Calculated properties

Formula, Symmetry, lab value, Functional, Result
C6H10F6N2Si, P2/c, "volume 9.40 Å³/atom (100 K, diffraction)", HSE06+D3, volume 9.4 Å³ per atom
Ag3Pt2, R-3m, -, EAM (force field), lowest optical phonon at the zone centre (negative if imaginary) 37.71 cm⁻¹